Computed values

PBE predicts that K6TaNbO16 [No. 5] has a lattice parameter a of 10.63 angstrom, a b-axis lattice constant of 6.900 angstrom, a c-axis lattice parameter of 10.62 angstrom, a ρ of 3.300 g/cm³, an avg. NN distance rNN of 1.862 angstrom and a conventional unit cell angle β of 99.01 degrees.
PBE gives CoFe [No. 187] (remark: doubtful) a lattice parameter a of 2.464 angstrom, a c-axis lattice parameter of 3.930 angstrom, a ρ of 9.225 g/cm³, an avg. NN distance rNN of 2.426 angstrom, a minimum first-shell coordination distance d_min of Fe of 2.426 angstrom and a largest Fe–ligand distance in the first coordination shell of 2.464 angstrom. In experiments on CoFe (phase not stated), the density is 8031 kg/m³.
PBEsol predicts that Au2Ag3In5Sn2 [No. 8] (-1% biaxial strain in the (001) plane) has a lattice parameter a of 10.18 angstrom, a b-axis lattice constant of 4.478 angstrom, a c-axis lattice parameter of 12.03 angstrom, a ρ of 9.787 g/cm³, an avg. NN distance rNN of 2.896 angstrom and a minimum first-shell coordination distance d_min of Sn of 2.866 angstrom.
LDA predicts that TaVS5 [No. 6] (at 10 GPa) has a lattice parameter a of 4.487 angstrom, a b-axis lattice constant of 3.283 angstrom, a c-axis lattice parameter of 7.383 angstrom, a ρ of 5.989 g/cm³, an avg. NN distance rNN of 2.240 angstrom and a minimum first-shell coordination distance d_min of S of 2.142 angstrom.
PBE+U predicts that EuCo4Ni5In2 [P4/mbm] has a lattice parameter a of 8.369 angstrom and a c-axis lattice parameter of 4.801 angstrom.
PBE+U gives SmV4Ni3O12 [C2/m] a lattice parameter a of 10.57 angstrom, a b-axis lattice constant of 7.441 angstrom, a c-axis lattice parameter of 7.465 angstrom and a conventional unit cell angle β of 134.7 degrees.
r2SCAN gives Zr4WC5 [R-3m] (+2% biaxial strain in the (0001) plane) a lattice parameter a of 3.339 angstrom, a c-axis lattice parameter of 39.71 angstrom, a ρ of 7.910 g/cm³, an avg. NN distance rNN of 2.324 angstrom, a minimum first-shell coordination distance d_min of C of 2.250 angstrom and a largest C–ligand distance in the first coordination shell of 2.372 angstrom.
PBEsol gives LiCrS2 [No. 12] (-0.8% biaxial strain in the (001) plane) a lattice parameter a of 5.773 angstrom, a b-axis lattice constant of 3.414 angstrom, a c-axis lattice parameter of 5.987 angstrom, a ρ of 3.463 g/cm³, an avg. NN distance rNN of 2.411 angstrom and a minimum first-shell coordination distance d_min of S of 2.371 angstrom. When unstrained LiCrS2 (ordered NiAs type, P-3m1) is measured, the density is 3.26 g/cm³ (X-ray density, X-ray diffraction).
PBE predicts that Mn2In2Al [No. 64] has a lattice parameter a of 5.554 angstrom, a b-axis lattice constant of 18.62 angstrom and a c-axis lattice parameter of 6.755 angstrom.
PBEsol gives MgCrO4 [No. 63] a lattice parameter a of 5.474 angstrom, a b-axis lattice constant of 8.330 angstrom, a c-axis lattice parameter of 6.361 angstrom, a ρ of 3.212 g/cm³ and an avg. NN distance rNN of 1.713 angstrom. Experimentally, MgCrO4 (Cmcm) has a = 5.497, b = 8.368, c = 6.147 Å (diffraction, on the paper's own axes).
PBEsol predicts that MnFeNi6 [No. 225] has a lattice parameter a of 7.001 angstrom, a ρ of 8.961 g/cm³, an avg. NN distance rNN of 2.475 angstrom, a minimum first-shell coordination distance d_min of Mn of 2.475 angstrom and a largest Mn–ligand distance in the first coordination shell of 2.475 angstrom.
PBEsol predicts that TaCoAl [No. 65] (at 1.5 GPa) has a lattice parameter a of 3.791 angstrom, a b-axis lattice constant of 11.87 angstrom, a c-axis lattice parameter of 3.686 angstrom, a ρ of 10.69 g/cm³, an avg. NN distance rNN of 2.644 angstrom and a minimum first-shell coordination distance d_min of Al of 2.644 angstrom.
PBEsol predicts that Cs2S3 [Cmc21] (+2% biaxial strain in the (010) plane) has a lattice parameter a of 7.715 angstrom, a b-axis lattice constant of 10.74 angstrom, a c-axis lattice parameter of 8.093 angstrom, a ρ of 3.584 g/cm³, an avg. NN distance rNN of 2.607 angstrom and a minimum first-shell coordination distance d_min of S of 2.090 angstrom. In experiments on Cs2S3 (Cmc21), a = 7.712, b = 10.939, c = 8.111 Å (diffraction, on the paper's own axes). In experiments on unstrained Cs2S3 (Cmc21), the density is 3.47 g/cm³.
PBE gives Mg2Cu5 [No. 139] (-1.5% biaxial strain in the (001) plane) a lattice parameter a of 3.022 angstrom, a c-axis lattice parameter of 21.36 angstrom, a ρ of 6.238 g/cm³, an avg. NN distance rNN of 2.596 angstrom, a minimum first-shell coordination distance d_min of Mg of 2.712 angstrom and a largest Mg–ligand distance in the first coordination shell of 3.370 angstrom.
PBEsol predicts that MnFe3 [No. 65] has a lattice parameter a of 2.771 angstrom, a b-axis lattice constant of 3.931 angstrom, a c-axis lattice parameter of 7.934 angstrom, a ρ of 8.551 g/cm³, an avg. NN distance rNN of 2.405 angstrom and a minimum Fe–neighbor distance d_min of 2.405 angstrom.
PBEsol gives La2Sc2SnSi [No. 107] (-0.5% biaxial strain in the (001) plane) a lattice parameter a of 4.376 angstrom, a c-axis lattice parameter of 16.36 angstrom, a ρ of 5.454 g/cm³, an avg. NN distance rNN of 3.004 angstrom, a minimum first-shell coordination distance d_min of Sn of 3.036 angstrom and a largest Sn–ligand distance in the first coordination shell of 3.377 angstrom.